DFT results

crystal & symmetry & case & theory & result & expt. \\
\hline
MgCd3Te4 & I-42m & - & r2SCAN & unit-cell edge length a 6.533 Å; unit-cell parameter c 13.06 Å; ρ 5.194 g/cm³; nearest-neighbor distance averaged over all atoms 2.811 Å & - \\
GeSiC2 & P-6m2 & under 4.5 GPa & r2SCAN+D3(BJ) & unit-cell edge length a 3.129 Å; unit-cell parameter c 6.317 Å; ρ 3.867 g/cm³; nearest-neighbor distance averaged over all atoms 1.807 Å; shortest C nearest-neighbour distance 1.807 Å; d_max from C to its first coordination shell 1.807 Å & - \\
Zr3GeO8 & I-42m & ε_biax = +2% in the (110) plane & r2SCAN & unit-cell edge length a 5.027 Å; unit-cell parameter c 10.70 Å; ρ 5.827 g/cm³; nearest-neighbor distance averaged over all atoms 1.948 Å; shortest Ge nearest-neighbour distance 1.772 Å; d_max from Ge to its first coordination shell 1.791 Å & unstrained Zr3GeO8 (I-42m): a = 5.005, c = 10.452 Å (diffraction) \\
TaNbAsP3 & P1 & - & r2SCAN & unit-cell edge length a 3.315 Å; lattice parameter b 4.784 Å; unit-cell parameter c 6.930 Å; ρ 7.379 g/cm³; nearest-neighbor distance averaged over all atoms 2.502 Å; mean nearest-neighbour (NN) distance of arsenic for a coordination number of 6 2.644 Å & - \\
Mg2GaPN4 & Pmn21 & - & r2SCAN & unit-cell edge length a 6.144 Å; lattice parameter b 5.633 Å; unit-cell parameter c 5.075 Å; ρ 3.882 g/cm³; nearest-neighbor distance averaged over all atoms 1.780 Å; mean nearest-neighbour (NN) distance of phosphorus for a coordination number of 4 1.662 Å & - \\
MgGeN2 & R3m & - & r2SCAN & unit-cell edge length a 3.197 Å; unit-cell parameter c 16.17 Å; ρ 4.350 g/cm³; nearest-neighbor distance averaged over all atoms 1.872 Å & MgGeN2 (Pna21): density 4.41 g/cm³ (X-ray density, X-ray powder diffraction) \\
B3GaN4 & P3m1 & - & r2SCAN & unit-cell edge length a 2.707 Å; unit-cell parameter c 9.049 Å; ρ 4.574 g/cm³; nearest-neighbor distance averaged over all atoms 1.583 Å & - \\
In3Al2As3Sb2 & R3m & ε_biax = -1.5% in the (10-10) plane & r2SCAN & unit-cell edge length a 4.351 Å; unit-cell parameter c 52.41 Å; ρ 5.093 g/cm³; nearest-neighbor distance averaged over all atoms 2.586 Å; shortest As nearest-neighbour distance 2.435 Å; d_max from As to its first coordination shell 2.645 Å & - \\
SiO2 & P1 & - & PBEsol & unit-cell edge length a 4.930 Å; lattice parameter b 7.100 Å; unit-cell parameter c 7.108 Å; ρ 1.936 g/cm³; nearest-neighbor distance averaged over all atoms 1.620 Å & density 2.281 g/cm³ (α-tridymite, triclinic (pseudo-orthorhombic)) \\
ZnGa2GeN4 & I-42m & +4.5% biaxial strain in the (001) plane & r2SCAN & unit-cell edge length a 4.735 Å; unit-cell parameter c 8.409 Å; ρ 5.874 g/cm³; nearest-neighbor distance averaged over all atoms 1.930 Å; shortest N nearest-neighbour distance 1.881 Å; d_max from N to its first coordination shell 2.079 Å & - \\
Pb2CdO2Cl2 & C2/m & - & r2SCAN+rVV10 & unit-cell edge length a 12.29 Å; lattice parameter b 3.808 Å; unit-cell parameter c 7.676 Å; ρ 6.985 g/cm³; nearest-neighbor distance averaged over all atoms 2.359 Å; conventional unit cell angle β 123.5 ° & a = 12.392, b = 3.804, c = 7.658 Å (on the paper's own axes) \\
Li2Ga2Se3Te & C2 & +1% biaxial strain in the (010) plane & r2SCAN & unit-cell edge length a 12.61 Å; lattice parameter b 5.877 Å; unit-cell parameter c 6.123 Å; ρ 4.277 g/cm³; nearest-neighbor distance averaged over all atoms 2.482 Å; shortest Li nearest-neighbour distance 2.552 Å & - \\
PtNiTe4 & P2/m & - & r2SCAN+D3(BJ) & unit-cell edge length a 5.263 Å; lattice parameter b 3.943 Å; unit-cell parameter c 6.844 Å; ρ 8.935 g/cm³; nearest-neighbor distance averaged over all atoms 2.615 Å; mean nearest-neighbour (NN) distance of platinum for a coordination number of 6 2.682 Å & - \\
InGaP2 & Cmmm & under 6 GPa & r2SCAN & unit-cell edge length a 9.300 Å; lattice parameter b 9.820 Å; unit-cell parameter c 3.936 Å; ρ 4.555 g/cm³; nearest-neighbor distance averaged over all atoms 2.355 Å; shortest In nearest-neighbour distance 2.450 Å & - \\
Sr5Se4Te & Immm & under uniaxial strain of +1.2% in the [001] direction & r2SCAN & unit-cell edge length a 4.468 Å; lattice parameter b 6.372 Å; unit-cell parameter c 22.77 Å; ρ 4.515 g/cm³; nearest-neighbor distance averaged over all atoms 3.147 Å; shortest Te nearest-neighbour distance 3.186 Å & - \\
Hf2GaN & P6_3/mmc & under uniaxial strain of +0.5% in the [1-100] direction & r2SCAN & unit-cell edge length a 3.216 Å; unit-cell parameter c 13.81 Å; ρ 11.87 g/cm³; nearest-neighbor distance averaged over all atoms 2.397 Å; shortest Hf nearest-neighbour distance 2.240 Å; d_max from Hf to its first coordination shell 2.247 Å & - \\
Ge4AsP3 & I4mm & - & r2SCAN & unit-cell edge length a 5.065 Å; unit-cell parameter c 11.52 Å; ρ 5.151 g/cm³; nearest-neighbor distance averaged over all atoms 2.404 Å; shortest As nearest-neighbour distance 2.472 Å; d_max from As to its first coordination shell 2.589 Å & - \\
Hf2ZrN & Immm & - & r2SCAN & unit-cell edge length a 3.240 Å; lattice parameter b 4.609 Å; unit-cell parameter c 9.466 Å; ρ 10.86 g/cm³; nearest-neighbor distance averaged over all atoms 2.237 Å & - \\
MgCdZn3Se5 & Imm2 & - & r2SCAN & unit-cell edge length a 4.097 Å; lattice parameter b 4.097 Å; unit-cell parameter c 29.29 Å; ρ 4.917 g/cm³; nearest-neighbor distance averaged over all atoms 2.493 Å & - \\
Ba3Ti2S7 & I4/mmm & under 0.5 GPa & PBEsol & unit-cell edge length a 4.720 Å; unit-cell parameter c 24.90 Å; ρ 4.383 g/cm³; nearest-neighbor distance averaged over all atoms 2.578 Å; shortest Ba nearest-neighbour distance 3.082 Å; d_max from Ba to its first coordination shell 3.356 Å & - \\
AuLiCuPSe4 & I-4 & - & HSE06 & unit-cell edge length a 5.757 Å; unit-cell parameter c 10.81 Å; ρ 5.696 g/cm³; nearest-neighbor distance averaged over all atoms 2.343 Å; shortest Cu nearest-neighbour distance 2.424 Å; d_max from Cu to its first coordination shell 2.424 Å & - \\
In2AlP3 & P-3m1 & ε_biax = -2% in the (0001) plane & r2SCAN & unit-cell edge length a 3.706 Å; unit-cell parameter c 9.445 Å; ρ 5.165 g/cm³; nearest-neighbor distance averaged over all atoms 2.622 Å; shortest Al nearest-neighbour distance 2.544 Å; d_max from Al to its first coordination shell 2.544 Å & - \\
Pb3Sn2HgTe6 & C2/m & - & r2SCAN & unit-cell edge length a 19.91 Å; lattice parameter b 4.522 Å; unit-cell parameter c 8.997 Å; ρ 7.685 g/cm³; nearest-neighbor distance averaged over all atoms 3.156 Å; conventional unit cell angle β 103.1 ° & - \\
InGaAlAs3 & P3m1 & under uniaxial strain of +1.5% in the [0001] direction & r2SCAN & unit-cell edge length a 4.097 Å; unit-cell parameter c 10.26 Å; ρ 4.857 g/cm³; nearest-neighbor distance averaged over all atoms 2.497 Å; shortest In nearest-neighbour distance 2.585 Å; d_max from In to its first coordination shell 2.658 Å & - \\